Compound	Symmetry	System	Functional	Remark	Result	experiment
Sr2Pd3Ge	R-3m	-	SevenNet-l3i5 (machine-learned potential)	-	elastic constant C44 14.29 GPa; Poisson's ratio (Hill average) 0.369; longitudinal speed of sound in a polycrystal 3.777 km/s; transverse speed of sound in a polycrystal 1.718 km/s; elastic Debye temperature 209.4 K	-
CdHg3Se3Te	R3m	-	HSE12+SOC	doubtful: the gap is so narrow that the bands may be inverted	hole mass (harmonic mean over directions) 0.067 m_e	-
FePtRhGe	F-43m	-	HISS	-	calculated band gap 0.00 eV	-
Ba2SrSO6	Fm-3m	-	DFT-HSE06	-	electron effective mass 0.46 electron masses	-
ordered InTa0.5Nb0.5O4	P2, #3	-0.75% biaxial strain in the (010) plane	DFT-r2SCAN	without LO-TO splitting	highest zone-center phonon 821 cm⁻¹	-
Ni8CrV	P4/m, #83	-2.4% biaxial strain in the (001) plane	SevenNet-0 (machine-learned potential)	without LO-TO splitting	highest zone-center phonon 286 cm⁻¹	-
NbHfWO6	P1, #1	-	DFT-PBEsol	without LO-TO splitting	highest zone-center phonon 913 cm⁻¹	-
ScCuS2	P3m1	-	HISS+SOC	-	calculated band gap 2.49 eV	band gap = 1.8 eV (optical absorption)
Zn2CdSeTe2	I-4m2, #119	-	DFT-HSE06	-	volume 28.9 Å³ per atom	-
Nb2YK3O8	P-3m1, #164	-	DFT-r2SCAN	-	density 3.523 g/cm³; mean distance to the nearest neighbour 2.045 Å; lattice constant a 6.100 Å; lattice constant c 7.606 Å; mean distance from the Y site to its 6 nearest neighbours 2.255 Å	-
Ti3Sn	Pm-3m	-	vdW-DF3-opt1	-	lowest optical phonon at the zone centre (negative if imaginary) 160.5 cm⁻¹	-
GeCdZn5Se7	R3m	-	DFT (LDA)	-	calculated band gap 0.50 eV	-
Al2In4AsPSb4	C2, #5	-	DFT-r2SCAN	-	electron effective mass 0.05 electron masses	-
SnHf2Sb3	P-4m2, #115	+2.25% biaxial strain in the (100) plane, other dimensions held	DFT-PBEsol	-	lowest optical phonon at the zone centre (negative if imaginary) 57.08 cm⁻¹	-
SnMo3Nb3Ge	R3, #146	-	r2SCAN+SOC	-	volume 16.7 Å³ per atom	-
Sn5GeSi3C3	P31m, #157	-	optPBE-vdW	-	density of states within about 0.4 eV of the Fermi level 0.249 states/eV per atom; energy of mixing from Ge2SiC and Sn2SiC in the P3m1 structure 57.21 meV/atom	-
Rb3Cr3SeS5	Cm	-	DFT (LDA)	doubtful: it includes the strain energy of another functional's geometry	formation energy -0.99 eV per atom	-
AlGa4InSb6	P3m1, #156	-3% uniaxial strain along [11-20]	DFT-HSE06	-	volume 29.5 Å³ per atom	-
Al2C	P-3m1, #164	-	DFT (LDA)	-	formation energy 0.24 eV per atom	-
PdFeZr2	P4/mmm, #123	-	DFT-r2SCAN	-	magnetic moment 0.23 μB per atom	-
Nb2VN3	Cm, #8	-	DFT-PBEsol	-	formation energy -1.30 eV per atom	-
LaAgBi2	P4/nmm	-	PET-OMat-S (machine-learned potential)	-	formation energy -0.58 eV per atom	-
Ti3InZn2	P4/mmm	-	DFT-PBEsol	-	phonon-limited resistivity at 300 K 27.5 μΩ cm	-
Co3Ni2	R-3m, #166	-	TM	-	density of states within about 0.2 eV of the Fermi level 0.945 states/eV per atom; spin polarisation near the Fermi level -68.64 %; largest spin moment on one atom 1.736 μB	-